{"compound": "Ba2Ge", "space_group": "Pnma, No. 62", "method": "r²SCAN", "mean atomic volume [Å^3/atom]": 39, "experiment": "volume = 38.42 Å³/atom (diffraction)"}
{"compound": "CuMg3SbF5", "space_group": "P21, No. 4", "method": "r2SCAN+rVV10", "mean atomic volume [Å^3/atom]": 13}